Computed values

We ran AM05 on K₂CuAuI₆ (I4/mmm) and found that its threshold energy for strong absorption (10 per micrometer) is 0.835 eV, its refractive index at 589 nm is 1.530, its extinction coefficient at 589 nm is 0.782, its refractive index at 193 nm is 2.200 and its extinction coefficient at 193 nm is 1.457. We ran DFT (PBEsol) on Mg₃BN₃ (P4/mmm) (-2% biaxial strain in the (001) plane) and found that its threshold energy for strong absorption (10 per micrometer) is 3.323 eV, its spectral reflectance at 589 nm is 15.84 %, its refractive index at 589 nm is 2.316, its extinction coefficient at 589 nm is 0.107, its refractive index at 193 nm is 2.609 and its extinction coefficient at 193 nm is 0.925. We ran r2SCAN meta-GGA on CsBaP (F4̄3m) and found that its threshold energy for strong absorption (10 per micrometer) is 1.830 eV, its spectral reflectance at 589 nm is 30.91 %, its refractive index at 589 nm is 3.209 and its extinction coefficient at 589 nm is 0.929. When Ag₂HfSO₆ (R3) is calculated with HSE06 hybrid DFT, the threshold energy for strong absorption (10 per micrometer) is 4.713 eV, the spectral reflectance at 589 nm is 10.27 %, the refractive index at 589 nm is 1.944, the extinction coefficient at 589 nm is 0.000, the refractive index at 193 nm is 2.174 and the extinction coefficient at 193 nm is 0.412. We ran r2SCAN meta-GGA on cubic CaTiO3 (Pm-3m) and found that its threshold energy for strong absorption (10 per micrometer) is 3.190 eV, its spectral reflectance at 589 nm is 18.48 %, its refractive index at 589 nm is 2.508, its extinction coefficient at 589 nm is 0.000, its refractive index at 193 nm is 1.913 and its extinction coefficient at 193 nm is 1.024. Experimentally, CaTiO3 (perovskite, Pnma) has a refractive index of 2.34 (mean index). We ran r2SCAN meta-GGA on In₂GaAlN₄ (Amm2) and found that its threshold energy for strong absorption (10 per micrometer) is 2.816 eV, its spectral reflectance at 589 nm is 19.45 %, its refractive index at 589 nm is 2.539, its extinction coefficient at 589 nm is 0.290, its refractive index at 193 nm is 2.402 and its extinction coefficient at 193 nm is 1.211. When In₂Ge₂O₅ (P3̄m1) is calculated with r2SCAN meta-GGA, the threshold energy for strong absorption (10 per micrometer) is 1.816 eV, the spectral reflectance at 589 nm is 25.84 %, the refractive index at 589 nm is 2.921, the extinction coefficient at 589 nm is 0.616, the refractive index at 193 nm is 1.399 and the extinction coefficient at 193 nm is 1.579. We ran r2SCAN+rVV10 on NiN4H6O4 (C2/m) (at 4 GPa) and found that its threshold energy for strong absorption (10 per micrometer) is 2.647 eV, its spectral reflectance at 589 nm is 15.65 %, its refractive index at 589 nm is 2.301, its extinction coefficient at 589 nm is 0.120, its refractive index at 193 nm is 0.794 and its extinction coefficient at 193 nm is 1.207. When CuAu-ordered CuInS₂ (-0.8% biaxial strain in the (001) plane) is calculated with DFT (PBEsol), the threshold energy for strong absorption (10 per micrometer) is 1.620 eV, the spectral reflectance at 589 nm is 27.18 %, the refractive index at 589 nm is 2.896, the extinction coefficient at 589 nm is 0.854, the refractive index at 193 nm is 1.805 and the extinction coefficient at 193 nm is 1.819. In experiments on unstrained CuInS2 (chalcopyrite, I-42d), the refractive index is 2.6. When spinel Ni₂GeO₄ (at 7.5 GPa) is calculated with r2SCAN meta-GGA, the threshold energy for strong absorption (10 per micrometer) is 2.846 eV, the spectral reflectance at 589 nm is 15.38 %, the refractive index at 589 nm is 2.290, the extinction coefficient at 589 nm is 0.000 and the extinction coefficient at 193 nm is 0.738. When PbZn5S4Te2 (R3) is calculated with TASK, the threshold energy for strong absorption (10 per micrometer) is 3.844 eV, the spectral reflectance at 589 nm is 17.85 %, the refractive index at 589 nm is 2.463, the extinction coefficient at 589 nm is 0.000, the refractive index at 193 nm is 2.232 and the extinction coefficient at 193 nm is 1.700. When InNbO4 (P2/c) is calculated with HSE03, the threshold energy for strong absorption (10 per micrometer) is 4.947 eV, the spectral reflectance at 589 nm is 13.97 %, the refractive index at 589 nm is 2.193, the extinction coefficient at 589 nm is 0.000, the refractive index at 193 nm is 2.363 and the extinction coefficient at 193 nm is 1.442. We ran rev-vdW-DF2 on KAs₄N₃O₆ (P6/mmm) and found that its threshold energy for strong absorption (10 per micrometer) is 3.729 eV, its spectral reflectance at 589 nm is 13.23 %, its refractive index at 589 nm is 2.144, its extinction coefficient at 589 nm is 0.000, its refractive index at 193 nm is 1.897 and its extinction coefficient at 193 nm is 1.504. We ran revPBE0 on Y₂SiCrO₈ (I4̄) (at 4 GPa) and found that its threshold energy for strong absorption (10 per micrometer) is 2.952 eV, its spectral reflectance at 589 nm is 15.59 %, its refractive index at 589 nm is 2.305, its extinction coefficient at 589 nm is 0.000, its refractive index at 193 nm is 1.743 and its extinction coefficient at 193 nm is 0.606. When tetragonal BiOBr (P4/nmm) is calculated with rev-vdW-DF2, the threshold energy for strong absorption (10 per micrometer) is 3.171 eV, the spectral reflectance at 589 nm is 24.50 %, the refractive index at 589 nm is 2.960, the extinction coefficient at 589 nm is 0.000, the refractive index at 193 nm is 1.286 and the extinction coefficient at 193 nm is 2.099. Experiment gives BiOBr (layered BiOBr, P4/nmm) a refractive index of 2.2 (nanostructure, at 1550 nm, in the basal plane, spectral ellipsometry). We ran r2SCAN meta-GGA on ZnCd₂HgS₄ (I4̄2m) and found that its threshold energy for strong absorption (10 per micrometer) is 2.756 eV, its spectral reflectance at 589 nm is 21.01 %, its refractive index at 589 nm is 2.664, its extinction coefficient at 589 nm is 0.255, its refractive index at 193 nm is 2.309 and its extinction coefficient at 193 nm is 1.748. We ran rev-vdW-DF2 on SnGeO₂ (Pc) (+1% biaxial strain in the (010) plane, other dimensions held) and found that its threshold energy for strong absorption (10 per micrometer) is 2.943 eV, its spectral reflectance at 589 nm is 23.43 %, its refractive index at 589 nm is 2.875, its extinction coefficient at 589 nm is 0.048, its refractive index at 193 nm is 1.537 and its extinction coefficient at 193 nm is 1.212. We ran r2SCANh on Sr₄Al₂Ge₂AsP (Pm) and found that its threshold energy for strong absorption (10 per micrometer) is 1.537 eV, its spectral reflectance at 589 nm is 33.49 %, its refractive index at 589 nm is 3.376, its refractive index at 193 nm is 1.392 and its extinction coefficient at 193 nm is 1.990. When cinnabar-type HgTe (-1.2% uniaxial strain along [0001]) is calculated with DFT (PBEsol), the threshold energy for strong absorption (10 per micrometer) is 1.440 eV, the spectral reflectance at 589 nm is 56.24 %, the refractive index at 589 nm is 4.341, the extinction coefficient at 589 nm is 3.340, the refractive index at 193 nm is 1.181 and the extinction coefficient at 193 nm is 1.783. In the lab, unstrained HgTe (F-43m) shows a refractive index of 3.7. We ran HSE06 hybrid DFT on sillimanite (Al₂SiO₅) and found that its threshold energy for strong absorption (10 per micrometer) is 8.590 eV, its spectral reflectance at 589 nm is 5.345 %, its refractive index at 589 nm is 1.601, its extinction coefficient at 589 nm is 0.000, its refractive index at 193 nm is 1.728 and its extinction coefficient at 193 nm is 0.000. When it is measured, the refractive index is 1.66 (sillimanite, at 589 nm). When Hg2GeTe4 (I-42m) is calculated with MS0, the threshold energy for strong absorption (10 per micrometer) is 1.460 eV, the spectral reflectance at 589 nm is 35.27 %, the refractive index at 589 nm is 3.401, the extinction coefficient at 589 nm is 1.284, the refractive index at 193 nm is 1.544 and the extinction coefficient at 193 nm is 1.803. We ran r2SCAN meta-GGA on Mg₃Nb₂O₈ (C2/m) (-1% uniaxial strain along [100]) and found that its threshold energy for strong absorption (10 per micrometer) is 5.290 eV, its spectral reflectance at 589 nm is 11.43 %, its refractive index at 589 nm is 2.022, its extinction coefficient at 589 nm is 0.000, its refractive index at 193 nm is 2.244 and its extinction coefficient at 193 nm is 1.022. When ScAl3N4 (Amm2) (Amm2 order) is calculated with r2SCAN meta-GGA, the threshold energy for strong absorption (10 per micrometer) is 4.521 eV, the spectral reflectance at 589 nm is 15.56 %, the refractive index at 589 nm is 2.303, the extinction coefficient at 589 nm is 0.000, the refractive index at 193 nm is 2.332 and the extinction coefficient at 193 nm is 1.450. We ran rev-vdW-DF2 on PSeCl (P2₁/m) (on the lattice of AsSeCl) and found that its threshold energy for strong absorption (10 per micrometer) is 1.932 eV, its spectral reflectance at 589 nm is 39.15 %, its refractive index at 589 nm is 4.186, its extinction coefficient at 589 nm is 0.789, its refractive index at 193 nm is 1.034 and its extinction coefficient at 193 nm is 1.606. When NaCuIn₂Se₄ (C2) is calculated with r2SCAN meta-GGA, the threshold energy for strong absorption (10 per micrometer) is 1.854 eV, the spectral reflectance at 589 nm is 30.02 %, the refractive index at 589 nm is 3.094, the extinction coefficient at 589 nm is 0.962, the refractive index at 193 nm is 1.994 and the extinction coefficient at 193 nm is 1.807. When CuS₂TaO₇ (Cmcm) is calculated with rev-vdW-DF2, the threshold energy for strong absorption (10 per micrometer) is 3.900 eV, the spectral reflectance at 589 nm is 14.83 %, the refractive index at 589 nm is 2.223, the extinction coefficient at 589 nm is 0.228, the refractive index at 193 nm is 1.805 and the extinction coefficient at 193 nm is 0.918. When high-temperature BaSiO₃ (+2.4% biaxial strain in the (001) plane) is calculated with SCAN0, the threshold energy for strong absorption (10 per micrometer) is 8.307 eV, the spectral reflectance at 589 nm is 5.612 %, the refractive index at 589 nm is 1.621, the extinction coefficient at 589 nm is 0.000, the refractive index at 193 nm is 1.774 and the extinction coefficient at 193 nm is 0.000. As measured, unstrained BaSiO3 (P212121) has a refractive index of 1.67. When KAlSiO4 (I-4) (-1.5% biaxial strain in the (001) plane, other dimensions held) is calculated with mBJ, the threshold energy for strong absorption (10 per micrometer) is 9.581 eV, the spectral reflectance at 589 nm is 2.998 %, the refractive index at 589 nm is 1.419, the extinction coefficient at 589 nm is 0.000, the refractive index at 193 nm is 1.493 and the extinction coefficient at 193 nm is 0.000. When unstrained KAlSiO4 (kaliophilite) is measured, the refractive index is 1.532 (at 589 nm, single tabulated index). When downeyite (SeO₂) (+6.75% shear strain between [110] and [001]) is calculated with MGGAC, the threshold energy for strong absorption (10 per micrometer) is 4.746 eV, the spectral reflectance at 589 nm is 11.93 %, the refractive index at 589 nm is 2.055, the extinction coefficient at 589 nm is 0.000, the refractive index at 193 nm is 2.001 and the extinction coefficient at 193 nm is 1.370. Experiment gives unstrained SeO2 (P42/mbc) a refractive index of 1.76 (at 589 nm). We ran DFT (PBEsol) on Li₂CdSiSe₄ (Pmn2₁) and found that its threshold energy for strong absorption (10 per micrometer) is 3.000 eV, its spectral reflectance at 589 nm is 22.77 %, its refractive index at 589 nm is 2.825, its extinction coefficient at 589 nm is 0.027, its refractive index at 193 nm is 2.198 and its extinction coefficient at 193 nm is 1.756. When Pb₅Ge₃O₈ (I4mm) is calculated with mBJ, the threshold energy for strong absorption (10 per micrometer) is 3.091 eV, the spectral reflectance at 589 nm is 20.68 %, the refractive index at 589 nm is 2.667, the extinction coefficient at 589 nm is 0.032, the refractive index at 193 nm is 1.664 and the extinction coefficient at 193 nm is 1.530. When AuCl₃ (P2₁/c) (+1.5% biaxial strain in the (001) plane) is calculated with HSE06+D3(BJ), the threshold energy for strong absorption (10 per micrometer) is 2.825 eV, the spectral reflectance at 589 nm is 16.36 %, the refractive index at 589 nm is 2.358, the extinction coefficient at 589 nm is 0.000, the refractive index at 193 nm is 0.920 and the extinction coefficient at 193 nm is 0.196.